compound; symmetry; case; functional; atomic volume [Å3/atom]; experiment
α-cristobalite SiO2; -; -; PBEsol; 14.9; volume = 14.27 Å³/atom (296 K, diffraction)
Sn4Hg2S3Te3; Pm, monoclinic; external pressure of 2 GPa; PET-OMAD-S (machine-learned potential); 27.4; -
La2SnBr2; P-3m1; -; vdW-DF-C09; 33.0; -
CuAu2AgIn2; R3m; -; PET-OMat-S (machine-learned potential); 21.9; -